{"compound": "BN", "system": "isolated sheet", "method": "r2SCAN+D4", "IP [eV]": 6.0}
{"compound": "HfSe₆Sn₂", "space_group": "C2/m", "system": "isolated sheet, 1-layer slab", "method": "DFT (LDA)", "IP [eV]": 6.0}
{"compound": "Mg4ZnO5", "system": "(100) film, about 9 Å thick ({211} on the underlying cubic axes)", "method": "DFT (PBEsol)", "IP [eV]": 4.4}
{"compound": "α-cristobalite O₂Si", "system": "(001)-oriented surface, 10.3 Å thin film", "method": "HSE06@PBE", "IP [eV]": 9.3, "measured": "O2Si (amorphous): ionisation energy 9.4 eV"}
{"compound": "BaCl2", "system": "(001) film, about 9 Å thick", "method": "hybrid DFT (HSE06)", "IP [eV]": 7.7}
{"compound": "Mo2S3Se", "space_group": "P2/m", "system": "sheet, 2 layers", "method": "DFT (r2SCAN)", "IP [eV]": 5.8}
{"compound": "Al₂GaP₃", "space_group": "Imm2", "system": "(010)-oriented surface, 11.6 Å thin film", "method": "PBE+D3(BJ)", "IP [eV]": 5.5}
{"compound": "AlGaSb₂", "space_group": "R3m", "system": "(11-20)-oriented surface, 8.7 Å thin film", "method": "DFT (PBEsol)", "IP [eV]": 4.7}
{"compound": "zinc blende SZn", "space_group": "F-43m", "system": "(110)-oriented surface, 5.7 Å thin film", "method": "DFT (PBEsol)", "IP [eV]": 6.0, "measured": "ionisation energy 7.5 eV ((110) face, photoemission)"}
{"compound": "RbNaTiF6", "space_group": "F-43m", "system": "(110) surface, 12.0 Å film", "method": "DFT (r2SCAN)", "IP [eV]": 8.8}
{"compound": "NbO₅Ta", "space_group": "P2₁/m", "system": "(010)-oriented surface, 3.8 Å thin film", "method": "DFT (PBEsol)", "IP [eV]": 6.8}
{"compound": "Ga4C3", "space_group": "R-3m", "system": "(11-20) surface, 8.4 Å film", "method": "DFT (PBEsol)", "IP [eV]": 4.6}
{"compound": "ClFHNa", "space_group": "R3m", "system": "(11-20)-oriented surface, 6.1 Å thin film", "method": "DFT (PBE)", "IP [eV]": 6.8}
{"compound": "Ga₂InN₃", "space_group": "Cm", "system": "(010)-oriented surface, 15.0 Å thin film", "method": "DFT (PBE)", "IP [eV]": 5.2}
{"compound": "AlAs₅Ga₂In₂", "space_group": "R3m", "system": "(11-20)-oriented surface, 6.2 Å thin film", "method": "DFT (PBEsol)", "IP [eV]": 5.1}
{"compound": "2H-MoTe₂", "space_group": "P6₃/mmc", "system": "isolated sheet, 3-layer-thick film", "method": "rev-vdW-DF2", "IP [eV]": 4.9, "measured": "MoTe2 (P63/mmc): ionisation energy 4.9 eV ((0001) face, photoemission)"}
{"compound": "ScAl5N6", "space_group": "C2/m", "system": "(010) surface, 13.2 Å film", "method": "DFT (r2SCAN)", "IP [eV]": 4.8}
{"compound": "H-BLaO₃", "system": "(010)-oriented surface, 5.1 Å thin film", "method": "DFT (r2SCAN)", "IP [eV]": 6.8}
{"compound": "BInNP", "space_group": "P3m1", "system": "(11-20)-oriented surface, 10.1 Å thin film", "method": "PW91", "IP [eV]": 4.6}
{"compound": "YCl3", "space_group": "C2/m", "system": "sheet, 2 layers", "method": "DFT (LDA)", "IP [eV]": 8.5}
{"compound": "Se₂W", "system": "isolated sheet", "method": "HSE03", "IP [eV]": 5.4}
{"compound": "AlGaPSb", "space_group": "R3m", "system": "(11-20)-oriented surface, 8.2 Å thin film", "method": "revPBE+D3(BJ)", "IP [eV]": 5.0}
{"compound": "GeHfO₄", "space_group": "Cmmm", "system": "(100)-oriented surface, 6.6 Å thin film", "method": "optB86b-vdW", "IP [eV]": 8.2}
{"compound": "2H-I₂Pb", "space_group": "P-3m1", "system": "isolated sheet, 1-layer slab", "method": "PBE+D3(BJ)", "IP [eV]": 6.3}
{"compound": "AgAsO₂", "space_group": "C2", "system": "(001)-oriented surface, 18.9 Å thin film", "method": "DFT (PBE)", "IP [eV]": 5.1}
{"compound": "InSb", "system": "(110) film, about 9 Å thick, with Bi for the outermost Sb", "method": "HSE06@PBE", "IP [eV]": 4.4}
{"compound": "BiSbI6", "space_group": "R3", "system": "sheet, 2 layers", "method": "PBEsol+D3", "IP [eV]": 5.9}
{"compound": "CdInO₄Sc", "space_group": "R3m", "system": "(11-20)-oriented surface, 8.5 Å thin film", "method": "DFT (r2SCAN)", "IP [eV]": 5.6}
{"compound": "Al₅As₃P₂", "space_group": "I-4m2", "system": "(100)-oriented surface, 4.0 Å thin film", "method": "DFT (r2SCAN)", "IP [eV]": 5.9}
{"compound": "zinc-blende HgSe", "space_group": "F-43m", "system": "(110) surface, 17.4 Å film", "method": "r2SCAN+rVV10", "IP [eV]": 5.5, "measured": "HgSe (F-43m): ionisation energy 5.8 eV (photoelectric threshold)"}
{"compound": "Sb2Se2Te", "space_group": "R3m", "system": "sheet, 3 layers", "method": "PBE+D3(BJ)", "remark": "doubtful", "IP [eV]": 4.3}
{"compound": "beta-N₄Si₃", "space_group": "P6₃/m", "system": "(0001)-oriented surface, 7.3 Å thin film", "method": "PBE+D3(BJ)", "IP [eV]": 5.8}